Computed values

Ba3SrH4N4 in Imm2; DD-RSH-CAM; calculated band gap: 3.0 eV
rhombohedral HfS2 in R-3m, +0.5% uniaxial strain parallel to [0001]; HSE06+D3; lattice parameter along the a axis: 3.617 Å; length of lattice vector c: 18.50 Å; ρ_calc: 5.763 g/cm3; mean NN distance: 2.533 Å; shortest center-to-vertex distance in the S coordination polyhedron: 2.533 Å; distance from sulfur to the furthest atom in its first coordination sphere: 2.533 Å; vs measured: unstrained HfS2 (P-3m1): density 6.03 g/cm³
triclinic NaAgHgGeSSe3 in P1, +2% biaxial strain parallel to (010); PBEsol (remark: without LO-TO splitting); highest-frequency Γ mode without LO–TO splitting: 352 cm-1
hexagonal BaCaAs2 in P-6m2, +2% uniaxial strain parallel to [1-100]; HSE06 (remark: without LO-TO splitting); highest-frequency Γ mode without LO–TO splitting: 229 cm-1
hexagonal MgBe3O4 in P63mc; PET-OMAD-S (machine-learned potential); elastic constant C44: 100.4 GPa; largest normal-mode wavenumber at the simulation cell's Brillouin-zone center: 822.5 cm-1; excess enthalpy over a mechanical mixture of P63mc BeO and P63mc MgO: 72.27 meV/atom; ν_VRH: 0.285; polycrystalline longitudinal elastic wave velocity vl: 9.979 km s⁻¹; S-wave velocity of the polycrystalline material: 5.474 km s⁻¹
tetragonal TiGeO4 in I41/a; PET-OMat-S+D3(BJ) (machine-learned potential); mean atomic volume: 10 Å3/atom
orthorhombic Al2PTaO8 in Cmmm; M06-SX; calculated band gap: 3.7 eV
triclinic MgZn4S4Te in P1; LDA; CBM effective mass: 0.15 m₀
orthorhombic Nb2Ir3Pt3 in Fmmm; PBEsol; bulk elastic modulus: 313 GPa
monoclinic K3Ag2AuF6 in C2/m; r2SCAN; CBM effective mass: 1.15 m₀
Ag2CdSnSe4 in Pm; PET-OMAD-S (machine-learned potential); largest normal-mode wavenumber at the simulation cell's Brillouin-zone center: 228.4 cm-1
monoclinic KLa2NbO6 in C2/m; HSE06; lattice parameter along the a axis: 12.74 Å; lattice parameter b: 5.779 Å; length of lattice vector c: 8.904 Å; ρ_calc: 5.333 g/cm3; mean NN distance: 2.122 Å; β angle of the conventional unit cell: 106.1 degrees
monoclinic KSeO2F in P21/m, +0.8% uniaxial strain parallel to [100]; HSE06 (remark: without LO-TO splitting); highest-frequency Γ mode without LO–TO splitting: 937 cm-1
Ga2AlB3N2P4 in Cm; PBEsol (remark: without LO-TO splitting); highest-frequency Γ mode without LO–TO splitting: 919 cm-1
rhombohedral PtTe in R-3m, under biaxial strain of +1.6% in the (0001) plane, other dimensions fixed; HSE06+D3(BJ) (remark: without LO-TO splitting); highest-frequency Γ mode without LO–TO splitting: 189 cm-1; vs measured: PtTe (R-3m): highest zone-centre phonon 185.1 cm⁻¹ (film, Raman)
wurtzite InAs, -1.6% uniaxial strain parallel to [0001]; evGW0@r²SCAN; calculated band gap: 0.5 eV; vs measured: InAs (wurtzite, P63mc): band gap 0.48 eV (nanostructure, 10 K, polarized photocurrent spectroscopy)